crystal & symmetry & system & theory & remark & result & observed \\
\hline
SnPF & P-6m2 & - & WC & - & density of states N(E) averaged over approximately EF ± 0.2 eV 0.357 states/eV per atom; mean Fermi velocity ⟨vF⟩ 7.355 10⁵ m/s & - \\
ScTaNb₂Mn₂ & Imm2, No. 44 & at a pressure of 15 GPa & revPBE & - & density of states N(E) averaged over approximately EF ± 0.2 eV 0.704 states/eV per atom & - \\
Pt₂AgNiSi₄ & Pm, No. 6 & - & r²SCAN & - & density of states N(E) averaged over approximately EF ± 0.2 eV 0.350 states/eV per atom & - \\
SrBaPb₂S₆ & I4̄2m, No. 121 & at a pressure of 2 GPa & GGA-PBEsol & doubtful & density of states N(E) averaged over approximately EF ± 0.2 eV 0.086 states/eV per atom & - \\
ScInSe₂Te & R3m, No. 160 & constrained to the ScGaSe₂Te lattice & LDA & doubtful & density of states N(E) averaged over approximately EF ± 0.2 eV 0.184 states/eV per atom & - \\
Cu3Au-type HfRh₃ & - & - & rSCAN & - & density of states N(E) averaged over approximately EF ± 0.2 eV 0.793 states/eV per atom; mean Fermi velocity ⟨vF⟩ 4.704 10⁵ m/s & - \\
CuAl & P-6m2 & - & GGA-PBE & - & density of states N(E) averaged over approximately EF ± 0.2 eV 0.244 states/eV per atom; mean Fermi velocity ⟨vF⟩ 8.679 10⁵ m/s & - \\
hexagonal ReB2 & P63/mmc & at 3 GPa & r²SCAN & - & density of states N(E) averaged over approximately EF ± 0.2 eV 0.196 states/eV per atom; melting point 2640 K & ReB2 (P63/mmc) at ambient pressure: melting point 2673 K (thermal analysis) \\